Calculated properties

SrAgSF (space group P4/nmm) | PBEsol+D3(BJ) | volume 17.5 Å³ per atom
ordered Sn$_{0.5}$Ge$_{0.4}$Si$_{0.1}$ (space group Cm, #8), [010] axis strained uniaxially by +2% | revTPSS | volume 28.6 Å³ per atom
CGeSi$_2$ (space group P3m1, #156), under biaxial strain of +3% in the (0001) plane | GGA-PBE | volume 16.3 Å³ per atom
MoSSe (space group P-6m2, #187), under biaxial strain of -0.75% in the (0001) plane | SevenNet-0+D3(BJ) (machine-learned potential) | lowest optical phonon at the zone centre (negative if imaginary) 19.85 cm⁻¹
AgCl (space group P6$_3$mc, #186) | GGA-PBEsol | volume 25.4 Å³ per atom [experimental value: AgCl (Fm-3m): volume = 21.33 Å³/atom (diffraction)]
FeB-type SiTi, [100] axis strained uniaxially by +3% | GGA-PBEsol | longest distance from Si to its first shell of neighbours 2.783 Å | mean transverse strain -0.789 %
SiSn (space group Cm), +2% biaxial strain in the (001) plane | GGA-PBEsol | volume 27.3 Å³ per atom
AuInSe$_2$ (space group P3m1, #156) | GGA-PBE (remark: doubtful) | mean Fermi velocity 3.762 10⁵ m/s
Ba$_2$HfO$_6$V (space group P4/mmm, #123) | SevenNet-l3i5 (machine-learned potential) | shear modulus (Hill average) 85.76 GPa | Young's modulus (Hill average) 216.6 GPa | elastic constant C11 250.3 GPa | elastic constant C12 102.6 GPa | elastic constant C13 91.74 GPa | elastic constant C33 298.1 GPa
tetragonal SrC2 (space group I4/mmm), -3% uniaxial strain along [110] | r²SCAN | energy relative to the unstrained cell 5.818 meV/atom | uniaxial stress, positive in tension -3.439 GPa
FeO$_3$Y (space group Pm-3m, #221) | PET-OMat-S (machine-learned potential) | longitudinal speed of sound in a polycrystal 6.092 km/s | transverse speed of sound in a polycrystal 3.873 km/s | elastic Debye temperature 560.2 K [experimental value: FeO3Y (Pnma): longitudinal speed of sound = 6.9 km/s (single crystal), transverse speed of sound = 4.1 km/s (single crystal, 298 K)]
GeNNaO (space group Pca2$_1$, #29), shear strain of +4.5% between the [001] and [010] directions | GGA-PBEsol (remark: doubtful) | hole mass (harmonic mean over directions) 2.853 m_e
ordered Hf$_{0.5}$Zr$_{0.5}$N (space group P-6m2, #187) | r²SCAN | density of states within about 0.2 eV of the Fermi level 0.726 states/eV per atom | mean Fermi velocity 2.970 10⁵ m/s
GeSiO4 (space group Cmmm) | GW (G0W0 from PBEsol) | calculated band gap 5.08 eV
Zn3SeTe2 (space group I-4m2) | LDA (remark: without LO-TO splitting) | top optical phonon 212 cm⁻¹
SbZn$_3$ (space group Pm-3m, #221), using the TiZn$_3$ cell parameters | PET-OMAD-S (machine-learned potential) | longitudinal speed of sound in a polycrystal 4.957 km/s | transverse speed of sound in a polycrystal 1.601 km/s | elastic Debye temperature 223.5 K